Computed values

r2SCAN+rVV10 run on Mn2Au2Te in Cmcm finished: volume per atom = 21.2 Å3/atom
DFT (r2SCAN) run on N2 Sr3 in Ia-3 finished: volume per atom = 23.0 Å3/atom
DFT (r2SCAN) run on GaHf2O4 in R-3m finished: volume per atom = 15.8 Å3/atom
DFT (r2SCAN) run on C2 Cr1 Ga1 Mn1 Nb1 in P-6m2 finished: volume per atom = 11.7 Å3/atom
r2SCAN+U+rVV10 run on Br3 Mo1 in P6_3/mcm finished: volume per atom = 29.9 Å3/atom [experiment: Br3 Mo1 (Pmmn): volume 28.53 Å³/atom (diffraction)]
DFT (r2SCAN) run on Ge1 Mn1 N3 Zr1 in Pc finished: volume per atom = 12.0 Å3/atom
r2SCAN+rVV10 run on Bi1 Ge1 S4 in P-1 finished: volume per atom = 26.4 Å3/atom
r2SCAN+U run on PrEuTiO4 in Pc finished: volume per atom = 13.9 Å3/atom